How well do first-principles methods describe Sm3FeGaS7 (P63)?

Lattice constant a: experiment: 9.788 Å (293 K, diffraction); 9.747 Å (powder XRD) | calculated: PBE 9.797 Å
Lattice constant c: experiment: 6.058 Å (powder XRD); 6.099 Å (293 K, diffraction) | calculated: PBE 6.183 Å
Volume: experiment: 21.08 Å³/atom (293 K, diffraction) | calculated: r²SCAN 21.37 Å³/atom; PBE 21.41 Å³/atom